Q: What does DFT-PBE give for ordered LiTa0.5Nb0.5O3 (P4/mmm, no. 123)?
A: The volume is 12.4 Å³ per atom.

Q: What does DFT-PBEsol give for MoCoSi (Amm2) (+1.5% uniaxial strain along [001], other dimensions held)?
A: The mean distance to the nearest neighbour is 2.408 Å, the shortest distance from Mo to its first shell of neighbours is 2.665 Å and the longest distance from Mo to its first shell of neighbours is 2.923 Å.

Task: estimate the revPBE+D3 result for an ultrathin sheet of SnSb2Te4 (isotropic in-plane strain of +0.75%).
Answer: theoretical band gap 0.67 eV

Q: What does DFT-PBEsol give for sillimanite (Al2SiO5) (uniaxial strain ∥ [001]: +2%)?
A: The electron effective mass is 0.41 electron masses.

Q: What does DFT-PBEsol give for an ultrathin sheet of ordered In0.5Ga0.5S (isotropic in-plane strain of -1%) (remark: doubtful)?
A: The electron affinity is 3.98 eV.

Task: estimate the PBE+D3(BJ)+U result for Mg3Zn2O5 (R-3m).
Answer: theoretical smallest direct gap 2.671 eV

Task: estimate the DFT-PBE result for SmY2O4Cl (P4/mmm, no. 123) (P = 3 GPa).
Answer: lattice constant a 3.898 Å, lattice constant c 8.825 Å, density 5.296 g/cm³, mean distance to the nearest neighbour 2.346 Å and mean distance from the Sm site to its 8 nearest neighbours 2.422 Å

Q: What does PBE+D3(BJ) give for ordered AsSbSe0.5Te2.5 (Pm, no. 6)?
A: The volume is 28.3 Å³ per atom.

Q: What does DFT-PBEsol give for AlB2-type HfB2 (P6/mmm) (-3% uniaxial strain along [0001])?
A: The lowest optical phonon at the zone centre (negative if imaginary) is 472.8 cm⁻¹.

Task: estimate the DFT-PBEsol result for V4Zn5 (I4/mmm, no. 139).
Answer: density of states within about 0.2 eV of the Fermi level 0.693 states/eV per atom

Q: What does GFN1-xTB (tight binding) give for Ge3C (Pmn2_1, no. 31)?
A: The density of states within about 0.2 eV of the Fermi level is 0.034 states/eV per atom, the shear modulus (Hill average) is 50.49 GPa, the Young's modulus (Hill average) is 129.1 GPa, the Poisson's ratio (Hill average) is 0.278, the Vickers hardness (empirical estimate) is 7.624 GPa and the longitudinal speed of sound in a polycrystal is 5.586 km/s.

Task: estimate the DFT-PBEsol result for MnP2O7 (P63/m) (spins alternating (0001) planes).
Answer: volume 12.3 Å³ per atom

Task: estimate the LDA (VWN) result for HfW (Pm-3m, no. 221) ((110) biaxial strain, ε = +2.4%).
Answer: theoretical band gap 0.00 eV

Q: What does DFT-PBEsol give for hexagonal La2O3 (P-3m1, no. 164) ((11-20) biaxial strain, ε = -3%)?
A: The strain normal to the (11-20) plane is 3.175 %.

Q: What does RPBE give for InN (P6_3/mmc, no. 194)?
A: The theoretical band gap is 0.00 eV.
As measured, InN (P63mc) has a band gap of 0.7 eV (photoluminescence).

Q: What does DFT-PBEsol give for Hg3S2Se (P-3m1, no. 164) (in the unit cell of Pb3S2Se)?
A: The mean distance to the nearest neighbour is 2.966 Å and the mean distance from the Hg site to its 6 nearest neighbours is 2.984 Å.